With SevenNet-l3i5 (machine-learned potential), we obtain for NiAs-type RhBi an atomic volume of 21.7 Å³ per atom. In experiments on it, the volume is 20.55 Å³/atom (diffraction). With PBE+D3, we obtain for the (010) surface of SnO2 [Pbca] (4.8 Å film) a computed minimum direct band gap of 2.454 eV. When bulk SnO2 (tetragonal, P42/mnm) is measured, the band gap is 3.6 eV. Calculations on Al3Ga3AsP5 [Cm] with WC yield an atomic volume of 21.0 Å³ per atom. With PET-OMat-S (machine-learned potential), we obtain for Cr2AsSb [Pmn21] (remark: without LO-TO splitting) a highest-frequency Γ mode without LO–TO splitting of 263 cm^-1. With PBE, we obtain for the (110) surface of TiZrC2 [P4/mmm] (11.4 Å film) a surface energy per unit area of 1.46 J/m^2. With r²SCAN, we obtain for Ta$_{5}$NbC$_{6}$ [Pmmm] a density of electronic states g(E) within roughly 0.4 eV on either side of the Fermi level of 0.307 states/eV per atom. Calculations on the Fe$_{2}$SeTe (11$\bar{2}$0) surface [P$\bar{6}$m2] (4.0 Å thick film) with PBE yield an average distance from each atom to its closest neighbor of 2.543 Å, a film thickness (nucleus to nucleus) of 3.314 Å and a separation of the closest pair of atoms of 2.474 Å. Calculations on the orthorhombic Mo$_{2}$C (010) surface (9.1 Å thick film) with BLYP yield a workfunction of 3.51 eV. Experiment gives Mo2C (phase not stated) a work function of 4.74 eV. Calculations on a sheet of ZrSnSe4 [P2/m] (2 layers) with PBE+D3(BJ) yield a density of electronic states g(E) within roughly 0.2 eV on either side of the Fermi level of 0.219 states/eV per atom. With PBE+D3(BJ), we obtain for a neutral Se vacancy (site 3 of 3) in Mo2Se3Te [P3m1] (24-atom cell) a mean radial shift ⟨Δr⟩ of the defect's first neighbours (negative if inward) of -0.038 Å and a maximum host-atom displacement Δr$_{max}$ of 0.042 Å. Calculations on a Zn dopant on an In site in a sheet of InGaSe$_{2}$ (1 of 9 replaced) with HSE06 (remark: doubtful) yield an ionisation energy of 6.17 eV. With revTPSS, we obtain for SrPbZrNbO6 [P2/m] a density of electronic states g(E) within roughly 0.4 eV on either side of the Fermi level of 0.276 states/eV per atom. Calculations on an I dopant on a Br site in zinc-blende CuBr (1 of 16 replaced) with r²SCAN yield a cell length a of 5.679 Å, a mean dopant-site bond length (CN = 4) of 2.555 Å and a change in cell volume per atom of 1.188 %. With MACE-MPA-0 (machine-learned potential), we obtain for the MgAg$_{2}$Cd (110) surface [Fm$\bar{3}$m] (9.3 Å thick film) a surface energy per unit area of 0.72 J/m^2. With PBE, we obtain for the RhCoAs (010) surface [Pnma] (3.8 Å thick film) a workfunction of 4.68 eV. With r2SCAN+rVV10, we obtain for Hf$_{6}$ZrC$_{7}$ [R$\bar{3}$m] a density of electronic states g(E) within roughly 0.4 eV on either side of the Fermi level of 0.130 states/eV per atom.